Calculated properties

With DFT (r2SCAN), we obtain for Y3Ni4Ga4 (I-43m) a V/N of 17.5 Å^3/atom.
With DFT (r2SCAN), we obtain for orthorhombic Ag3ClF2 (No. 59) a V/N of 16.6 Å^3/atom.
With DFT (r2SCAN), we obtain for hexagonal rubidium magnesium beryllium fluoride (RbMgBe3F9) (No. 188) a V/N of 13.1 Å^3/atom.
With r²SCAN+rVV10, we obtain for monoclinic La6GeSe3S2 (No. 12) a V/N of 27.7 Å^3/atom.
With r²SCAN+rVV10, we obtain for tetragonal rubidium terbium telluride (RbTbTe4) (No. 125) a V/N of 35.1 Å^3/atom.
With r²SCAN+U, we obtain for trigonal thallium bismuth manganese fluoride (TlBiMnF6) (No. 163) a V/N of 19.4 Å^3/atom.
With DFT (r2SCAN), we obtain for tetragonal Ti-Nb-Mn-Fe compound TiNbMnFe (No. 99) a V/N of 13.7 Å^3/atom.
Calculations on MgTiPd4Zn2 (P4/mmm) with DFT (r2SCAN) yield a V/N of 14.7 Å^3/atom.
With DFT (r2SCAN), we obtain for orthorhombic Ag-In compound Ag5In3 (No. 65) a V/N of 19.2 Å^3/atom.
Calculations on cubic lead neptunium fluoride (PbNpF6) (No. 225) with DFT (r2SCAN) yield a V/N of 24.7 Å^3/atom.
With DFT (r2SCAN), we obtain for hexagonal Ti-Fe-Ga compound Ti2FeGa3 (No. 194) a V/N of 14.6 Å^3/atom.
With DFT (r2SCAN), we obtain for rhombohedral Zr2CO (No. 166) a V/N of 12.7 Å^3/atom.
With DFT (r2SCAN), we obtain for monoclinic Sc-Mg-Pd compound ScMg2Pd2 (No. 12) a V/N of 17.6 Å^3/atom.
Calculations on trigonal rubidium sodium neptunium fluoride (Rb3Na2NpF9) (No. 164) with DFT (r2SCAN) yield a V/N of 17.9 Å^3/atom.
With DFT (r2SCAN), we obtain for monoclinic sodium gallium rhodium oxide (Na3GaRh2O6) (No. 12) a V/N of 10.6 Å^3/atom.
With DFT (r2SCAN), we obtain for hexagonal tin tantalum sulfide (SnTa3S8) (No. 186) a V/N of 22.5 Å^3/atom.
Calculations on ScNi3C (Pm-3m) with DFT (r2SCAN) yield a V/N of 11.3 Å^3/atom.
Calculations on orthorhombic Ba-Pd-Sn compound Ba2Pd2Sn (No. 43) with DFT (r2SCAN) yield a V/N of 28.5 Å^3/atom.
With DFT (r2SCAN), we obtain for Mg8RhZn2 (C2/m) a V/N of 19.1 Å^3/atom.
With DFT (r2SCAN), we obtain for Ho(SO4)F (Pnma) a V/N of 12.9 Å^3/atom.
With r²SCAN+U, we obtain for monoclinic Sr2Ca2CoFe3O12 (No. 6) a V/N of 11.1 Å^3/atom.
Calculations on tetragonal Hf-Au-Al compound Hf2AuAl2 (No. 127) with DFT (r2SCAN) yield a V/N of 18.2 Å^3/atom.
With DFT (r2SCAN), we obtain for rhombohedral ordered CaHg0.75Cd0.25 (No. 166) a V/N of 26.8 Å^3/atom.
When Cs3AuO2 (P21/c) is measured, the volume is 28.83 Å³/atom (diffraction). With r²SCAN+rVV10, we obtain for monoclinic cesium gold oxide (Cs3AuO2) (No. 14) a V/N of 28.1 Å^3/atom.